Ge2TiNbO6 in R3 | r2SCAN+rVV10 | density 4.504 g/cm³ | mean distance to the nearest neighbour 1.956 Å | lattice constant a 5.007 Å | lattice constant c 19.46 Å | mean distance from the Ti site to its 6 nearest neighbours 1.992 Å
Hf2ZrTe4SSe in Cm | r2SCAN+D3(BJ) | density 6.857 g/cm³ | mean distance to the nearest neighbour 2.711 Å | lattice constant a 14.88 Å | lattice constant b 3.860 Å | lattice constant c 9.476 Å | β of the conventional cell 107.9 °
LiTaIrIn in F-43m | r2SCAN | density 13.02 g/cm³ | mean distance to the nearest neighbour 2.737 Å | lattice constant a 6.321 Å | mean distance from the In site to its 8 nearest neighbours 2.737 Å
V7Mo in I4/mmm | r2SCAN | density 6.948 g/cm³ | mean distance to the nearest neighbour 2.570 Å | lattice constant a 4.247 Å | lattice constant c 11.99 Å | mean distance from the Mo site to its 8 nearest neighbours 2.604 Å
YAu2Mg2 in I4/mmm | r2SCAN | density 8.277 g/cm³ | mean distance to the nearest neighbour 2.829 Å | lattice constant a 4.090 Å | lattice constant c 12.75 Å | mean distance from the Mg site to its 8 nearest neighbours 2.814 Å
KLaSe2 in R-3m | PBEsol | density 4.453 g/cm³ | mean distance to the nearest neighbour 3.079 Å | lattice constant a 4.386 Å | lattice constant c 22.56 Å | mean distance from the La site to its 6 nearest neighbours 2.997 Å [experiment: a = 4.405 Å (single crystal, 300 K, single-crystal X-ray diffraction)]
WMoRu5Ir in Amm2 | r2SCAN | density 14.43 g/cm³ | mean distance to the nearest neighbour 2.677 Å | lattice constant a 4.339 Å | lattice constant b 5.474 Å | lattice constant c 9.473 Å | mean distance from the Ir site to its 12 nearest neighbours 2.714 Å
Ni4Sn5Ge3 in P-43m | r2SCAN | density 7.901 g/cm³ | mean distance to the nearest neighbour 2.598 Å | lattice constant a 6.036 Å | mean distance from Sn to its 4 nearest neighbours 2.623 Å | mean distance from Ge to its 4 nearest neighbours 2.599 Å
CdIn2Se4 in I422 | r2SCAN | density 5.770 g/cm³ | mean distance to the nearest neighbour 2.692 Å | lattice constant a 7.515 Å | lattice constant c 6.705 Å | mean distance from the Cd site to its 8 nearest neighbours 3.211 Å [experiment: CdIn2Se4 (P-42m): density = 5.54 g/cm³ (direct experimental density, not x-ray)]
W4ZnGeC2 in P-6m2 | r2SCAN | density 14.09 g/cm³ | mean distance to the nearest neighbour 2.268 Å | lattice constant a 3.083 Å | lattice constant c 12.85 Å | mean distance from the W site to its 3 nearest neighbours 2.122 Å
AlTlP2 in I-42d | r2SCAN | density 5.154 g/cm³ | mean distance to the nearest neighbour 2.431 Å | lattice constant a 5.751 Å | lattice constant c 11.43 Å | mean distance from the P site to its 4 nearest neighbours 2.491 Å
Al2Sn2Si2O11 in P-1 | rVV10 | density 3.551 g/cm³ | mean distance to the nearest neighbour 1.718 Å | lattice constant a 5.362 Å | lattice constant b 5.471 Å | lattice constant c 9.520 Å | mean distance from Si to its 4 nearest neighbours 1.649 Å
Ca2Au3Si in R-3m | r2SCAN | density 9.657 g/cm³ | mean distance to the nearest neighbour 2.831 Å | lattice constant a 5.710 Å | lattice constant c 12.77 Å | mean distance from the Au site to its 12 nearest neighbours 3.013 Å
La2GaGe in Fm-3m | r2SCAN | density 6.541 g/cm³ | mean distance to the nearest neighbour 3.260 Å | lattice constant a 7.528 Å | mean distance from the Ga site to its 8 nearest neighbours 3.260 Å
calcium hexafluoroplumbate(IV) in R-3 | r2SCAN | density 4.435 g/cm³ | mean distance to the nearest neighbour 2.095 Å | mean distance from the Ca site to its 6 nearest neighbours 2.254 Å
In4GaAl3As8 in I-4m2 | r2SCAN | density 4.923 g/cm³ | mean distance to the nearest neighbour 2.514 Å | lattice constant a 8.312 Å | lattice constant c 11.81 Å | mean distance from the As site to its 4 nearest neighbours 2.551 Å
Ag2Tl in Cm | r2SCAN | density 11.00 g/cm³ | lattice constant a 11.10 Å | lattice constant b 3.083 Å
Mg3ZnCd in Cm | r2SCAN | density 4.006 g/cm³ | mean distance to the nearest neighbour 2.734 Å | mean distance from Zn to its 10 nearest neighbours 2.910 Å | mean distance from Cd to its 10 nearest neighbours 2.927 Å
Ti6Ru2ZnCd3 in I4mm | PBEsol | density 7.607 g/cm³ | mean distance to the nearest neighbour 2.720 Å | lattice constant a 4.345 Å | lattice constant c 20.62 Å | mean distance from Zn to its 8 nearest neighbours 2.798 Å | mean distance from Cd to its 8 nearest neighbours 2.865 Å
beryllium telluride in P-3m1 | r2SCAN+D3(BJ) | density 4.839 g/cm³ | mean distance to the nearest neighbour 2.450 Å | lattice constant a 3.943 Å | lattice constant c 6.965 Å | mean distance from the Te site to its 4 nearest neighbours 2.466 Å [experiment: BeTe (zincblende, F-43m): density = 5.09 g/cm³ (calculated (X-ray) density)]
wurtzite gallium(III) phosphide in P63mc | r2SCAN | density 4.128 g/cm³ | mean distance to the nearest neighbour 2.358 Å | lattice constant a 3.842 Å | lattice constant c 6.337 Å | shortest distance from Ga to another atom 2.358 Å [experiment: GaP (F-43m): density = 4.1 g/cm³; GaP (P63mc): a = 3.839, c = 6.34 Å (nanostructure, powder X-ray diffraction)]
Pb2SnZnTe4 in Pm | r2SCAN | density 5.963 g/cm³ | mean distance to the nearest neighbour 2.834 Å | lattice constant a 6.696 Å | lattice constant b 4.318 Å | lattice constant c 11.16 Å | β of the conventional cell 107.0 °
Hf4CB3 in Pm-3m | PBEsol | density 11.86 g/cm³ | mean distance to the nearest neighbour 2.368 Å | lattice constant a 4.736 Å | mean distance from the B site to its 6 nearest neighbours 2.368 Å
ZnCd2Al2S6 in P1 | r2SCAN | density 3.494 g/cm³ | mean distance to the nearest neighbour 2.298 Å | lattice constant a 6.844 Å | lattice constant b 6.866 Å | lattice constant c 7.361 Å | mean distance from the S site to its first shell of neighbours 2.390 Å
cuprous iodide in C2/m | rVV10 | density 5.135 g/cm³ | mean distance to the nearest neighbour 2.515 Å | lattice constant a 7.155 Å | lattice constant b 5.216 Å | lattice constant c 6.671 Å | β of the conventional cell 98.29 ° [experiment: CuI (marshite, F-43m): density = 5.63 g/cm³]
BaSr2NiSi2O8 in P-3m1 | HSE06 | density 5.047 g/cm³ | mean distance to the nearest neighbour 1.847 Å | lattice constant a 5.487 Å | lattice constant c 7.008 Å | mean distance from the Ni site to its 6 nearest neighbours 2.082 Å
MnZnGa in P4/nmm | r2SCAN | density 6.919 g/cm³ | mean distance to the nearest neighbour 2.551 Å | lattice constant a 3.839 Å | lattice constant c 6.189 Å | mean distance from the Ga site to its 9 nearest neighbours 2.651 Å
Zr3S3SeTe2 in P31m | r2SCAN+D3(BJ) | density 4.964 g/cm³ | mean distance to the nearest neighbour 2.651 Å | lattice constant a 6.574 Å | lattice constant c 6.293 Å | mean distance from the Zr site to its 6 nearest neighbours 2.699 Å
Sn2CSi in R3m | r2SCAN | density 5.899 g/cm³ | mean distance to the nearest neighbour 2.484 Å | lattice constant a 3.244 Å | lattice constant c 51.44 Å | mean distance from the C site to its 4 nearest neighbours 2.120 Å
Al3Ru2 in P-3m1 | r2SCAN | density 6.133 g/cm³ | mean distance to the nearest neighbour 2.495 Å | lattice constant a 4.188 Å | lattice constant c 5.046 Å | mean distance from the Ru site to its 11 nearest neighbours 2.650 Å
Cd2Zn3S4Se in I-4m2 | r2SCAN | density 4.671 g/cm³ | mean distance to the nearest neighbour 2.417 Å | lattice constant a 3.958 Å | lattice constant c 28.52 Å | mean distance from the Cd site to its 4 nearest neighbours 2.572 Å
LiMgP in R-3m | r2SCAN | density 1.906 g/cm³ | mean distance to the nearest neighbour 2.564 Å | lattice constant a 4.249 Å | lattice constant c 20.80 Å | mean distance from the Mg site to its 4 nearest neighbours 2.583 Å